DFT results

- CdZn₃O₄ [P3m1, #156], +3% uniaxial strain along [0001]: PBEsol lattice parameter a 3.255 Å, c lattice constant 11.20 Å, calculated density 6.021 g/cm^3, mean nearest-neighbour (NN) spacing 1.993 Å, shortest bond length from O to its first coordination sphere 1.950 Å, distance from oxygen to the furthest atom in its first coordination sphere 2.209 Å
- Fe₅Co₂Pd₂Ni [Amm2, #38], +2% uniaxial strain along [100]: PBEsol lattice parameter a 2.740 Å, unit cell dimension b 4.114 Å, c lattice constant 21.25 Å, calculated density 9.267 g/cm^3, mean nearest-neighbour (NN) spacing 2.430 Å, shortest bond length from Co to its first coordination sphere 2.336 Å
- Co₂Ni₂SiGe [Pm, #6], +1.5% uniaxial strain along [001]: PBEsol lattice parameter a 4.924 Å, unit cell dimension b 3.687 Å, c lattice constant 7.202 Å, calculated density 8.533 g/cm^3, mean nearest-neighbour (NN) spacing 2.308 Å, shortest bond length from Co to its first coordination sphere 2.253 Å
- Th3B2C3 [P2/m]: r2SCAN lattice parameter a 3.747 Å, unit cell dimension b 3.792 Å, c lattice constant 9.248 Å, calculated density 9.664 g/cm^3, mean nearest-neighbour (NN) spacing 2.065 Å, β (conventional cell) 99.73 ° [observed: a = 3.703 Å (single crystal, single-crystal X-ray diffraction, on the paper's own axes), density 9.94 g/cm³ (from unit cell)]
- Sn₂GeSiO₈ [Cmmm, #65], -1.2% uniaxial strain along [001]: PBEsol lattice parameter a 6.396 Å, unit cell dimension b 6.508 Å, c lattice constant 5.950 Å, calculated density 6.250 g/cm^3, mean nearest-neighbour (NN) spacing 1.863 Å, shortest bond length from Ge to its first coordination sphere 1.864 Å
- Ta5VC6 [P-3m1], +3% uniaxial strain along [11-20]: PBE lattice parameter a 3.152 Å, c lattice constant 15.16 Å, calculated density 12.86 g/cm^3, mean nearest-neighbour (NN) spacing 2.199 Å, shortest bond length from C to its first coordination sphere 2.144 Å, distance from carbon to the furthest atom in its first coordination sphere 2.264 Å
- MgSc₆HfO₁₂ [C2, #5], -1.5% biaxial strain in the (001) plane: PBE lattice parameter a 11.53 Å, unit cell dimension b 9.025 Å, c lattice constant 5.862 Å, calculated density 3.925 g/cm^3, mean nearest-neighbour (NN) spacing 1.986 Å, shortest bond length from Mg to its first coordination sphere 2.113 Å
- Ti₂S₃Se [P3m1, #156], -1.5% biaxial strain in the (0001) plane: rev-vdW-DF2 lattice parameter a 3.364 Å, c lattice constant 11.64 Å, calculated density 3.943 g/cm^3, mean nearest-neighbour (NN) spacing 2.430 Å, shortest bond length from Ti to its first coordination sphere 2.388 Å, distance from titanium to the furthest atom in its first coordination sphere 2.555 Å
- Cd3HgS2Se2 [Pmm2], -0.75% biaxial strain in the (100) plane: PBEsol lattice parameter a 4.254 Å, unit cell dimension b 4.191 Å, c lattice constant 11.81 Å, calculated density 5.995 g/cm^3, mean nearest-neighbour (NN) spacing 2.562 Å, shortest bond length from Hg to its first coordination sphere 2.554 Å
- Rb2KNi3F9 [P4/mmm]: PBE+U lattice parameter a 4.112 Å, c lattice constant 12.32 Å
- HfTi₃Si₄ [Pmmm, #47], -1% biaxial strain in the (001) plane: PBE lattice parameter a 3.672 Å, unit cell dimension b 4.285 Å, c lattice constant 7.720 Å, calculated density 5.938 g/cm^3, mean nearest-neighbour (NN) spacing 2.644 Å, shortest bond length from Hf to its first coordination sphere 2.714 Å
- TaMn₃Zn₄ [Cmmm, #65], -1.5% biaxial strain in the (100) plane: PBEsol lattice parameter a 7.408 Å, unit cell dimension b 10.77 Å, c lattice constant 2.684 Å, calculated density 9.422 g/cm^3, mean nearest-neighbour (NN) spacing 2.577 Å, shortest bond length from Ta to its first coordination sphere 2.576 Å